Simulation summary

GGA-PBE gives Co2 Ir1 Ru1 (C2/m, no. 12) (+0.8% uniaxial strain along [010]) an average volume per atom of 12.7 Å³ per atom.

PET-MAD-S 1.6 (machine-learned potential) gives B27-titanium monoboride an average volume per atom of 10.6 Å³ per atom. In experiments on TiB (Pnma), the volume is 10.67 Å³/atom (diffraction).

GGA-PBEsol gives Ag2 Li3 Mg3 (Amm2, no. 38) an average volume per atom of 18.0 Å³ per atom.

GGA-PBEsol predicts that Al2 Ga2 O8 Sn1 (C2/m, no. 12) (+1% biaxial strain in the (100) plane) has an average volume per atom of 11.3 Å³ per atom.

SevenNet-0 (machine-learned potential) predicts that Cd3 In2 O6 (R3m, no. 160) has an average volume per atom of 15.6 Å³ per atom.

rigid-ion Morse (force field) gives Fe2 O6 Sr1 Zr1 (P4/mmm, no. 123) (at 4 GPa) an average volume per atom of 11.0 Å³ per atom.

revPBE+D3(BJ) predicts that fcc silver (+1% uniaxial strain along [001]) has an average volume per atom of 16.6 Å³ per atom. As measured, unstrained Ag (Fm-3m) has a volume of 16.87 Å³/atom (diffraction).

GGA-PBE gives Ba2 H3 N1 Se6 (P-62m, no. 189) an average volume per atom of 25.1 Å³ per atom.

GGA-PBEsol predicts that hexagonal dicobalt germanide (P63/mmc, no. 194) has an average volume per atom of 11.1 Å³ per atom.

rSCAN predicts that diamond-cubic germanium has an average volume per atom of 23.0 Å³ per atom. Experiment gives it a volume of 22.63 Å³/atom (298 K, diffraction).

GGA-PBEsol gives Al1 C2 Cu1 O6 (R-3, no. 148) (+1.5% biaxial strain in the (0001) plane) an average volume per atom of 9.1 Å³ per atom.

GGA-PBE gives ordered Ge0.75Si0.25 (P3m1, no. 156) an average volume per atom of 23.1 Å³ per atom.

GGA-PBE predicts that spinel silicon nitride (at 4 GPa) has an average volume per atom of 8.4 Å³ per atom. In experiments on Si3N4 (P63/m) at ambient pressure, the volume is 10.42 Å³/atom (diffraction).

MACE-MPA-0+D3(BJ) (machine-learned potential) gives ordered MoS1.5Se0.5 (P3m1, no. 156) (-3% uniaxial strain along [1-100]) an average volume per atom of 18.1 Å³ per atom.

r2SCAN meta-GGA gives ordered Mg0.25Zn0.75O (P3m1, no. 156) an average volume per atom of 11.9 Å³ per atom.

GGA-PBEsol gives Zr3Nb2Cr3N8 (Pm) an average volume per atom of 10.2 Å³ per atom.